| Crystal | Symmetry | Case | experimental value | Functional | Remark | Result |
|---|---|---|---|---|---|---|
| w-BN | - | - | a = 2.55 Å (wurtzite, 300 K), density 3.48 g/cm³ (wurtzite, 300 K) | PBE | - | unit-cell parameter a 2.554 angstrom; length of lattice vector c 4.224 angstrom; volumetric mass density 3.453 g/cm3; mean NN distance 1.567 angstrom; distance from nitrogen to the closest atom in its first coordination shell 1.567 angstrom; distance from N to its farthest first-shell neighbor 1.583 angstrom |
| ordered In0.5Ga0.5P0.5As0.5 | P3m1 | under uniaxial strain of +2.25% in the [0001] direction | - | PET-OMAD-S (machine-learned potential) | without LO-TO splitting | highest-frequency Γ mode without LO–TO splitting 317 1/cm |
| BaFe2OS2 | Pmmn | - | - | LDA | - | total magnetic moment per atom 1.1 μB per atom |
| BiP | R3m | - | - | PBEsol | - | cell volume per atom 25 A^3/atom |
| magnesiocoulsonite (MgV2O4) | - | - | - | PBEsol | not the ground state | density of electronic states g(E) within roughly 0.4 eV on either side of the Fermi level 0.620 states/eV per atom; degree of spin polarisation around E_F 77.64 %; isotropic shear modulus μ (Hill approximation) 49.86 GPa; Young's modulus (Voigt–Reuss–Hill average) 136.5 GPa; C11 213.2 GPa; C12 154.2 GPa |
| ordered Ga1.5Al0.5O3 | Cm | under 2.5 GPa | Ga1.5Al0.5O3 (alloy, monoclinic beta, C2/m): band gap 5.15 eV (film, XPS energy loss onset) | HSE06@PBE | - | theoretical VBM–CBM gap 4.3 eV |
| ordered Hf0.5Zr0.5O2 | P-4m2 | ε_biax = -1.2% in the (001) plane | - | r2SCAN | - | cell volume per atom 11 A^3/atom |
| HfVO4 | P21 | FM | - | HSE06 | - | total magnetic moment per atom 0.2 μB per atom |
| Cd2AsI | - | sheet | - | HSE06 | doubtful | CBM depth below vacuum 3.8 eV |
| CsO3Cl | Pnma | - | - | PBE0@PBE | - | theoretical minimum direct energy gap 8.029 eV |
| wurtzite InN | P63mc | - | band gap 0.7 eV (approximate) | HSE06 | - | theoretical minimum direct energy gap 0.605 eV |
| antiperovskite Mn3GaC | Pm-3m | - | - | r2SCAN | doubtful | formation energy -0.2 eV atom⁻¹ |
| Al2GaP2As | P3m1 | +1% uniaxial strain along [11-20] | - | HSE06@PBE | - | theoretical minimum direct energy gap 2.253 eV |
| NbSTe | R3m | - | - | PBE+D3(BJ) | - | density of electronic states g(E) within roughly 0.2 eV on either side of the Fermi level 1.051 states/eV per atom; ⟨v_F⟩ 2.079 10⁵ m/s |
| ordered MoS1.5Te0.5 | Imm2 | - | - | MACE-MPA-0+D3(BJ) (machine-learned potential) | - | wavenumber of the lowest-lying optical phonon at the Brillouin zone centre (negative if imaginary) 23.54 1/cm |
| TaP | P63/mmc | - | - | MACE-MPA-0 (machine-learned potential) | - | wavenumber of the lowest-lying optical phonon at the Brillouin zone centre (negative if imaginary) 92.61 1/cm |
| Ba2ZrPbO6 | Fm-3m | ε_biax = -1% in the (111) plane | - | PBEsol | - | static k value 46 |
| Cu3PSe4 | Pmn21 | -1% biaxial strain in the (100) plane | unstrained Cu3PSe4 (Pmn21): band gap 1.35 eV (optical band gap) | PBE+D3 | - | theoretical VBM–CBM gap 0.3 eV |
| SnPtTe4 | P2/m | - | - | LDA (VWN) | - | density of electronic states g(E) within roughly 0.2 eV on either side of the Fermi level 0.381 states/eV per atom |
| InAl2N3 | Cmc21 | [001] axis strained by +1.5%, remaining dimensions unchanged | - | PBEsol | - | average electron effective mass 0.22 mₑ |
| Zn5S3Te2 | R3m | - | - | Stillinger-Weber (force field) | - | bulk elastic modulus 104 GPa |
| ordered Sc0.8In0.2N | I4/mmm | ε_biax = +1.5% in the (001) plane | - | PBE | - | strain perpendicular to the (001) plane -0.995 % |
| Pb2OS | P-4m2 | - | - | rev-vdW-DF2 | - | cell volume per atom 23 A^3/atom |
| FeCuHgAl | P4mm | under 8 GPa | - | PW91 | - | density of electronic states g(E) within roughly 0.2 eV on either side of the Fermi level 0.737 states/eV per atom; ⟨v_F⟩ 2.784 10⁵ m/s; degree of spin polarisation around E_F -57.62 %; largest local spin magnetic moment μ_spin 2.071 μ_B |
| ZnTe | P63/mmc | - | ZnTe (F-43m): formation enthalpy -30 kcal/mol (298 K) | r2SCAN | doubtful: it includes the strain energy of another functional's geometry | formation energy -0.2 eV atom⁻¹ |
| HfSi3O8 | C2/m | - | - | PBE | doubtful: it includes the strain energy of another functional's geometry | formation energy -2.6 eV atom⁻¹ |
| ordered Sn0.5Ge0.5Se2 | P21/c | under uniaxial strain of +1.6% in the [010] direction | - | PBEsol | - | cell volume per atom 26 A^3/atom |
| ordered W0.75Mo0.25S2 | Imm2 | ε_biax = -1% in the (010) plane | - | PBE+D3(BJ) | - | distance from Mo to its farthest first-shell neighbor 2.399 angstrom; strain perpendicular to the (010) plane 0.341 % |
| MnSb2Se4 | C2/m | AFM, alternating (001) planes | - | LDA | - | largest local spin magnetic moment μ_spin 4.120 μ_B |
| marcasite FeTe2 | Pnnm | - | formation enthalpy -17.3 kcal/mol (ε, 298 K) | PBE | doubtful: it includes the strain energy of another functional's geometry | formation energy -0.1 eV atom⁻¹ |
| SnSi2O6 | C2 | +1.8% shear strain between [001] and [010] | - | PBEsol | - | mean NN distance 1.662 angstrom; distance from silicon to the closest atom in its first coordination shell 1.623 angstrom; distance from Si to its farthest first-shell neighbor 1.639 angstrom |
| K2TaVO6 | Amm2 | ε_biax = -1.5% in the (001) plane | - | PET-OMAD-S (machine-learned potential) | - | E(ε) − E(0) 5.428 meV per atom; average in-plane stress (tensile positive) -4.822 GPa |